First-principles data

Crystal & Space group & System & Method & Remark & Result & experiment \\
\hline
(101)-oriented Mg$_{5}$Pd$_{4}$In$_{4}$ surface & No. 87 & slab thickness = 9.9 Å & r²SCAN & - & surface energy 0.97 J/m2 & - \\
(100)-oriented CsK$_{2}$Au$_{2}$ surface & No. 36 & slab thickness = 10.3 Å & PBEsol & - & surface energy 0.21 J/m2 & - \\
Ag4SiSe4 & Cm & (010) surface, 4.4 Å film & vdW-DF-cx & doubtful: it includes the strain energy of another functional's geometry & surface energy 0.56 J/m2 & - \\
tetragonal GeP & I4mm & - & r2SCAN+D3(BJ) & - & volume 17.5 Å³/atom & GeP (C2/m): volume = 20.75 Å³/atom (90 K, diffraction) \\
Zr$_{3}$Rh$_{2}$AuAl$_{3}$ & No. 189 & neutral aluminum vacancy, supercell of 27 atoms & r²SCAN & - & density of states within about 0.4 eV of the Fermi level 0.430 states/eV per atom & - \\
InAl5P2Sb4 & Cm & Ga substituting for Al (site 2 of 5), 6.67% Ga & HSE06 & - & lattice constant a 18.51 Å; lattice constant b 4.235 Å; lattice constant c 8.495 Å; mean distance from the doped site to its 4 nearest neighbours 2.596 Å; change in volume per atom -0.010 % & - \\
(110)-oriented RhNiZn$_{2}$ surface & No. 225 & slab thickness = 8.2 Å & PET-OMat-S (machine-learned potential) & - & surface energy 1.50 J/m2 & - \\
Cd$_{3}$ZnSn$_{2}$O$_{8}$ & No. 44 & gallium-on-tin substitution, 1/4 substitution & r²SCAN & - & lattice constant a 6.295 Å; lattice constant b 6.345 Å; lattice constant c 9.203 Å; mean distance from the doped site to its 6 nearest neighbours 2.045 Å; change in volume per atom -2.183 % & - \\
Mg$_{4}$Se$_{3}$O & No. 221 & - & HSE06 & - & median energy of the optical transitions 7.365 eV & - \\
GeO$_{2}$ & No. 12 & - & LDA & doubtful: it includes the strain energy of another functional's geometry & energy of formation -2.00 eV/atom & GeO2 (phase not stated): formation enthalpy = -128.1 kcal/mol (298 K, apparently amorphous form, combustion calorimetry) \\
Ni$_{4}$Cu & No. 12 & - & PBEsol & doubtful: it relaxed to a cell whose proportions differ from the given one's by over 8% & longitudinal speed of sound in a polycrystal 6.038 km/s; transverse speed of sound in a polycrystal 3.161 km/s; elastic Debye temperature 480.2 K & - \\
HfSnS$_{2}$Se$_{2}$ & No. 12 & antimony-on-tin substitution (next to 4 S and 2 Se), 1/4 substitution & r2SCAN+rVV10 & doubtful: the moment doesn't fit the electron count, so bands are partly filled on this k-mesh & net spin moment of the cell 0.556 μB; largest spin moment on one atom 0.088 μB & - \\
LiEuPSe$_{4}$ & No. 40 & neutral lithium-on-phosphorus antisite, 28-site supercell, all Δμ = 0 relative to the elemental phases & r²SCAN & - & defect formation energy 0.05 eV & - \\
VSnSSe$_{3}$ & No. 6 & - & LDA & - & density of states within about 0.2 eV of the Fermi level 0.559 states/eV per atom; spin polarisation near the Fermi level 48.89 %; largest spin moment on one atom 0.803 μB & - \\
VCr$_{5}$ & No. 65 & - & PBEsol+DMFT & - & largest lasting moment of a d shell in the paramagnet 0.133 μB; largest instantaneous moment of a d shell 1.941 μB; mass enhancement of the quasiparticles 1.232 & - \\
YCuBC & No. 129 & - & PBEsol & - & density of states within about 0.2 eV of the Fermi level 0.273 states/eV per atom; shear modulus (Hill average) 87.39 GPa; Young's modulus (Hill average) 219.3 GPa; elastic constant C11 259.8 GPa; elastic constant C12 106.9 GPa; elastic constant C13 85.14 GPa & - \\